| crystal | space group | case | functional | remark | result | experiment |
|---|---|---|---|---|---|---|
| tetragonal ScLaO3 | I4/mcm, #140 | - | r2SCAN meta-GGA | - | volume 13.2 Å³ per atom | ScLaO3 (Pnma): volume = 13.31 Å³/atom (diffraction) |
| orthorhombic TaMg2N3 | Cmc21, #36 | - | r2SCAN meta-GGA | - | lattice contribution to the thermal conductivity along a at room temperature (Boltzmann transport, r2SCAN functional) 31.37 W/m-K; κph(300 K) parallel to b from the Peierls–Boltzmann equation at the r²SCAN level 32.29 W/m-K; r2SCAN BTE lattice thermal conductivity along c at room temperature 37.59 W/m-K; r2SCAN BTE mean free path Λ50 at 50% thermal conductivity accumulation at room temperature 185.1 nm; isotopically pure average lattice thermal conductivity at room temperature (r2SCAN, BTE) 34.48 W/m-K; proportion of heat-carrying phonon scattering due to four-phonon interactions in an r2SCAN BTE calculation at room temperature 2.2 % | - |
| (10-1)-oriented monoclinic Sr5BaO6 surface | C2/m, #12 | - | r2SCAN meta-GGA | - | E_surf 0.56 J m-2 | - |
| AlBPN | R3m | - | r2SCAN meta-GGA | - | mass per unit volume 2.99 g/cm^3; energy above the convex hull of competing phases 189 meV per atom; cohesive energy 5.36 eV/atom | - |
| cubic AlCu | Pm-3m, #221 | - | G0W0 from r2SCAN | - | G0W0 electron lifetime at 2 eV 11.6 fs; mean free path for inelastic scattering of 2 eV electrons at the G0W0 level 17.9 nm; mean free path for inelastic scattering of 5 eV electrons at the G0W0 level 4.4 nm; quasihole lifetime at 2 eV from one-shot GW 16.9 fs; hot-hole inelastic mean free path λh at 2 eV from one-shot GW 17.9 nm | - |
| SnGe3O8 | Immm | - | r2SCAN meta-GGA | - | energy separation to the next conduction band at the CBM 3.13 eV; minimum splitting between the top two valence bands near the VBM 0.61 eV; smallest principal effective mass of holes 1.28 m_0; highest hole effective mass in any crystal direction 1.95 m_0; depth of the highest opposite-spin valence state below the valence band maximum 0.00 eV; separation ΔE between the top valence band and the next lower band at the hole band edge 0.75 eV | - |
| orthorhombic AlLuGeO5 | Pbam, #55 | - | r2SCAN meta-GGA | - | incompressibility 202 GPa | - |
| orthorhombic CoSc3C4 | Immm, #71 | - | r2SCAN meta-GGA | the magnetic order is undecided | highest magnetic moment on any atom 0.60 μ_B; saturation magnetization 0.00 T; magnitude of the spin polarization at the Fermi level 0.00 %; FM stabilisation energy against the most favourable competing order -7.2 meV per magnetic atom | - |
| Pt4Cu3Ge | I4/mmm | - | r2SCAN meta-GGA | - | volume 13.7 Å³ per atom | - |
| monoclinic Cd4Sb4AsP3 | C2, #5 | - | r2SCAN meta-GGA | - | incompressibility 45 GPa | - |
| rhombohedral ZnLaPO | R-3m, #166 | temperature: 300 | Boltzmann equation in the hybrid HSE06 | - | average lattice thermal conductivity at room temperature (HSE06) 8.5 W/m-K; lattice thermal conductivity along the least conductive direction at room temperature (BTE, HSE06) 5.85 W/m-K; κL,max/κL,min at room temperature (HSE06, BTE) 1.67; mode-averaged relative phonon linewidth ⟨Γ/ω⟩ (HSE06 + BTE, 300 K) 2.27 %; off-diagonal fraction κOD/κL at room temperature from phonon Boltzmann transport at the HSE06 level 1.97 % | - |
| tetragonal Nb4SiSb2 | I4/mcm, #140 | - | r2SCAN meta-GGA | - | E_form -0.53 eV/atom | - |